Calculated properties

chalcopyrite CuInS2 (space group I-42d, #122) (-2% biaxial strain parallel to (100)) was studied in DFT (PBEsol) (remark: without LO-TO splitting), where its highest phonon wavenumber at q = 0 (without LO–TO splitting) equals 325 cm⁻¹. Measurements on unstrained CuInS2 (I-42d) find a highest zone-centre phonon of 328 cm⁻¹ (infrared spectroscopy).
Within HSE06+D3(BJ), InSbS3 (space group Cmc21) (remark: without LO-TO splitting) is found to have a highest phonon wavenumber at q = 0 (without LO–TO splitting) of 334 cm⁻¹.
CuGeAsTe (space group R3m) (on the lattice of CuSiAsTe) was studied in PET-OMAD-S (machine-learned potential) (remark: without LO-TO splitting), where its highest phonon wavenumber at q = 0 (without LO–TO splitting) equals 264 cm⁻¹.
Within r2SCAN meta-GGA, Sc2ZrGaC (space group P4/mmm, #123) (at the lattice parameters of Sc2TiGaC) (remark: without LO-TO splitting) is found to have a highest phonon wavenumber at q = 0 (without LO–TO splitting) of 779 cm⁻¹.
Within DFT (PBEsol), Be2CuScTe4 (space group I-42m) (remark: without LO-TO splitting) is found to have a highest phonon wavenumber at q = 0 (without LO–TO splitting) of 459 cm⁻¹.
ordered TiGa0.5Al1.5 (space group R-3m, #166) was studied in PET-MAD-S 1.6 (machine-learned potential) (remark: without LO-TO splitting), where its highest phonon wavenumber at q = 0 (without LO–TO splitting) equals 554 cm⁻¹.
Within PET-OMat-S (machine-learned potential), full-Heusler ScCo2Sn (remark: without LO-TO splitting) is found to have a highest phonon wavenumber at q = 0 (without LO–TO splitting) of 257 cm⁻¹.
Within DFT-LDA, ordered Si0.5Ge0.5 (space group Fmmm, #69) (pressure: 2 GPa) (remark: without LO-TO splitting) is found to have a highest phonon wavenumber at q = 0 (without LO–TO splitting) of 506 cm⁻¹. When Si0.5Ge0.5 (diamond-type random alloy, Fd-3m) is measured, the highest zone-centre phonon is 490 cm⁻¹ (film, 300 K, Raman scattering).
chalcopyrite ZnSnSb2 (+1.5% biaxial strain parallel to (110)) was studied in SevenNet-0+D3(BJ) (machine-learned potential) (remark: without LO-TO splitting), where its highest phonon wavenumber at q = 0 (without LO–TO splitting) equals 190 cm⁻¹.
Within r2SCAN meta-GGA, La8AgAuAl2 (space group I4/mmm, #139) (+1.5% shear deformation between [100] and [001]) (remark: without LO-TO splitting) is found to have a highest phonon wavenumber at q = 0 (without LO–TO splitting) of 220 cm⁻¹.
Ba2GaAl (space group R3m) (+3% biaxial strain in the (0001) plane) was studied in DFT (PBEsol) (remark: without LO-TO splitting), where its highest phonon wavenumber at q = 0 (without LO–TO splitting) equals 273 cm⁻¹.
Within rVV10, F (space group Fmmm, #69) (pressure: 2 GPa) (remark: without LO-TO splitting) is found to have a highest phonon wavenumber at q = 0 (without LO–TO splitting) of 882 cm⁻¹.
Ti3N (space group R-3c) was studied in DFT (PBEsol) (remark: without LO-TO splitting), where its highest phonon wavenumber at q = 0 (without LO–TO splitting) equals 598 cm⁻¹.
Within DFT (PBEsol), ordered Ga0.75Al0.25P0.25As0.75 (space group P3m1, #156) (remark: without LO-TO splitting) is found to have a highest phonon wavenumber at q = 0 (without LO–TO splitting) of 375 cm⁻¹.
HgSnS2 (space group R-3m) was studied in PET-OMat-S (machine-learned potential) (remark: without LO-TO splitting), where its highest phonon wavenumber at q = 0 (without LO–TO splitting) equals 191 cm⁻¹.
Within vdW-DF2, CsNdO2 (space group R-3m, #166) (remark: doubtful: the run may have ended in a false, metastable or unconverged electronic or spin state; without LO-TO splitting) is found to have a highest phonon wavenumber at q = 0 (without LO–TO splitting) of 391 cm⁻¹.
Within DFT (PBEsol), BaMg2P2 (space group I4/mmm, #139) (remark: without LO-TO splitting) is found to have a highest phonon wavenumber at q = 0 (without LO–TO splitting) of 343 cm⁻¹.
Within PET-OMat-S (machine-learned potential), Co4PtNi (space group P6/mmm, #191) (pressure: 12 GPa) (remark: without LO-TO splitting) is found to have a highest phonon wavenumber at q = 0 (without LO–TO splitting) of 314 cm⁻¹.
ZrSi2O6 (space group Cm, #8) (at the lattice parameters of ZrTi2O6) was studied in DFT (PBEsol) (remark: without LO-TO splitting), where its highest phonon wavenumber at q = 0 (without LO–TO splitting) equals 739 cm⁻¹.
Ti6O (space group P-31m) (-1% uniaxial strain along [11-20]) was studied in GFN1-xTB (tight binding) (remark: without LO-TO splitting), where its highest phonon wavenumber at q = 0 (without LO–TO splitting) equals 316 cm⁻¹.
WMo3S4Se2Te2 (space group P3m1) was studied in r2SCAN+D3(BJ) (remark: without LO-TO splitting), where its highest phonon wavenumber at q = 0 (without LO–TO splitting) equals 452 cm⁻¹.
ordered In0.5Al0.5P (space group I-42d, #122) (+3% biaxial strain parallel to (001)) was studied in PET-OMat-S (machine-learned potential) (remark: without LO-TO splitting), where its highest phonon wavenumber at q = 0 (without LO–TO splitting) equals 407 cm⁻¹.
Cu2SiS2Te (space group Imm2, #44) was studied in r2SCAN meta-GGA (remark: without LO-TO splitting), where its highest phonon wavenumber at q = 0 (without LO–TO splitting) equals 518 cm⁻¹.
Within HSE06 hybrid DFT, RbCu2VS4 (space group Ama2, #40) (+6.75% shear deformation between [100] and [010]) (remark: without LO-TO splitting) is found to have a highest phonon wavenumber at q = 0 (without LO–TO splitting) of 496 cm⁻¹.
Within HSE06 hybrid DFT, α-SnS (space group Pnma, #62) (+1.5% biaxial strain parallel to (001)) (remark: without LO-TO splitting) is found to have a highest phonon wavenumber at q = 0 (without LO–TO splitting) of 300 cm⁻¹.
LaAlIn2O6 (space group R-3, #148) was studied in DFT (PBEsol) (remark: without LO-TO splitting), where its highest phonon wavenumber at q = 0 (without LO–TO splitting) equals 594 cm⁻¹.
Within SevenNet-l3i5 (machine-learned potential), SrPtGa (space group P63/mmc) (remark: without LO-TO splitting) is found to have a highest phonon wavenumber at q = 0 (without LO–TO splitting) of 184 cm⁻¹.
WRu3Si4 (space group R3, #146) (at the lattice parameters of WRu3Ge4) was studied in DFT (PBEsol) (remark: without LO-TO splitting), where its highest phonon wavenumber at q = 0 (without LO–TO splitting) equals 395 cm⁻¹.
Within PET-OMAD-S (machine-learned potential), Ti3NbC2N2 (space group P4mm, #99) (remark: without LO-TO splitting) is found to have a highest phonon wavenumber at q = 0 (without LO–TO splitting) of 664 cm⁻¹.
Within DFT (PBEsol), Li2O (space group P42/mnm) (-3.6% biaxial strain in the (110) plane) (remark: without LO-TO splitting) is found to have a highest phonon wavenumber at q = 0 (without LO–TO splitting) of 771 cm⁻¹. As measured, unstrained Li2O (antifluorite, Fm-3m) has a highest zone-centre phonon of 520 cm⁻¹ (powder, Raman spectroscopy).
Within r2SCAN meta-GGA, Ta8Cd (space group I4/mmm, #139) (remark: without LO-TO splitting) is found to have a highest phonon wavenumber at q = 0 (without LO–TO splitting) of 181 cm⁻¹.
Within DFT (PBEsol), Li2AcGaSe3S (space group Cm) (remark: without LO-TO splitting) is found to have a highest phonon wavenumber at q = 0 (without LO–TO splitting) of 366 cm⁻¹.